DFT results

According to r2SCAN, Ga7P2Bi2Sb3 (space group R3m, #160) (at a pressure of 6 GPa) has a unit-cell parameter a of 4.119 Å, a lattice constant c of 70.99 Å, a mass per unit volume of 6.366 g/cm3, an avg. NN distance r_NN of 2.475 Å, a distance from antimony to the closest atom in its first coordination shell of 2.546 Å and a distance from antimony to the furthest atom in its first coordination sphere of 2.594 Å.
According to r2SCAN, LiBa2RuO6 (space group Fm-3m) has a volume per atom of 13.1 Å3/atom.
According to LDA, In2Sc6N (space group Fm-3m, #225) (-1.5% isotropic strain within the (111) plane) has a D(E) averaged from about 0.2 eV below to about 0.2 eV above E_F of 0.909 states/eV per atom.
According to r2SCAN, Al2InC (space group P6_3/mmc, #194) (at a pressure of 2 GPa) has a unit-cell parameter a of 3.109 Å, a lattice constant c of 13.84 Å, a mass per unit volume of 5.184 g/cm3, an avg. NN distance r_NN of 2.306 Å, a distance from aluminum to the closest atom in its first coordination shell of 2.067 Å and a distance from aluminum to the furthest atom in its first coordination sphere of 2.067 Å.
At the AM05 level, Ga5FeLu (space group P4/mmm, #123) shows a D(E) averaged from about 0.2 eV below to about 0.2 eV above E_F of 0.423 states/eV per atom.
At the SevenNet-0 (machine-learned potential) level, Co5MoTi6 (space group Immm, #71) shows an E_form of -0.44 eV/atom.
At the rVV10 level, C3H6N8 (space group P-1) (at 0.5 GPa) shows a wavenumber of the lowest-lying optical phonon at the Brillouin zone centre (negative if imaginary) of 54.73 cm-1.
According to r2SCAN, CoRhMnHf (space group F-43m, #216) has a volume per atom of 14.9 Å3/atom.
According to HSE06, RuLaBa2O6 (space group R-3, #148) (+2% uniaxial deformation along [0001]) has a calculated bandgap of 2.25 eV.
At the rMS-RPBEl level, Fe4ReV (space group F-43m, #216) (remark: doubtful) shows an E_form of 0.01 eV/atom.
According to HSE06, Ca2SiTe4 (space group Imma, #74) (Imma configuration, 46% heteroatomic pairs) (remark: doubtful: it includes the strain energy of another functional's geometry) has a relative energy E_rel (reference: Cmmm ordering) of 180.9 meV per atom.
According to PET-OMat-S (machine-learned potential), Cu7W (space group Fm-3m, #225) (remark: without LO-TO splitting) has a highest phonon wavenumber at q = 0 (without LO–TO splitting) of 249 cm-1.
According to r2SCAN, In3Co (space group P4_2/mnm, #136) (+0.75% uniaxial deformation along [110]) has a volume per atom of 20.6 Å3/atom. When unstrained In3Co (P42/mnm) is measured, the volume is 20.68 Å³/atom (diffraction).
According to PBEsol, Ga4V5 (space group I4/mmm, #139) (+1.5% isotropic strain within the (001) plane) has a D(E) averaged from about 0.2 eV below to about 0.2 eV above E_F of 0.542 states/eV per atom, a strain energy E_s of 3.307 meV per atom and a mean in-plane normal stress in the tension-positive convention of 2.645 GPa.
According to rVV10, C6H4F8N2O6 (space group P-1) (-0.5% uniaxial strain along [100]) has a volume per atom of 10.4 Å3/atom. Measurements on unstrained C6H4F8N2O6 (P-1) find a volume of 11.69 Å³/atom (293 K, diffraction).
According to LDA, AuMgSb (space group F-43m, #216) has a volume per atom of 21.7 Å3/atom.